First-principles data

Ag2HgSnS3Se in Cm was studied in r2SCAN0, where its cell volume per atom equals 25.3 Å3/atom. Within DFT (PBEsol), KSr2O6I in R-3 is found to have a formation energy per atom of -1.86 eV/atom. Within DFT (PBEsol), anatase TiO2 (strained +1.5% in shear between [100] and [001]) is found to have an energy relative to the unstrained structure of 0.372 meV/atom and a shearing stress of 0.702 GPa. Cu2TlAlSeS3 in P1 was studied in GAM, where its cell volume per atom equals 22.7 Å3/atom. CoAg7 in I4/mmm (using the CoPd7 cell parameters) was studied in DFT (PBEsol), where its density of states N(E) averaged over approximately EF ± 0.2 eV equals 0.641 states/eV per atom, its spin polarization around the Fermi energy equals -57.24 % and its largest local spin magnetic moment μ_spin equals 1.425 Bohr magnetons. Nb3B4 in Immm was studied in DFT (r2SCAN), where its density equals 7.304 g/cc, its nearest-neighbor distance averaged over all atoms equals 2.071 Å, its a equals 3.145 Å, its b equals 3.303 Å, its c-axis lattice parameter equals 14.09 Å and its mean distance between the Nb site and its first-shell neighbors equals 2.439 Å. Experimentally, it has a density of 7.333 g/cm³ (D7b, orthorhombic, calculated from the unit cell) and a = 3.137, b = 3.305, c = 14.82 Å (diffraction, on the paper's own axes). Within Stillinger-Weber (force field), Cd2Zn3S3Te2 in R3m (remark: without LO-TO splitting) is found to have a highest Γ-point phonon frequency of 436 cm⁻¹. BeAg2I4 in I-42m was studied in PET-MAD-S 1.6 (machine-learned potential), where its formation energy per atom equals -0.59 eV/atom. Within DFT (PBEsol), YNbO4 in P2/c is found to have an electron effective mass m* of 1.83 m0. Ba2PbSnSe3S in Pm ([001] axis strained by +2%, remaining dimensions unchanged) was studied in hybrid DFT (HSE06), where its theoretical minimum direct energy gap equals 1.828 eV. Zn5S3Te2 in C2 was studied in DFT (r2SCAN), where its formation energy per atom equals -0.78 eV/atom. NaLuS2 in R-3m (under biaxial strain of -1.5% in the (0001) plane) was studied in hybrid DFT (HSE06), where its theoretical minimum direct energy gap equals 4.180 eV.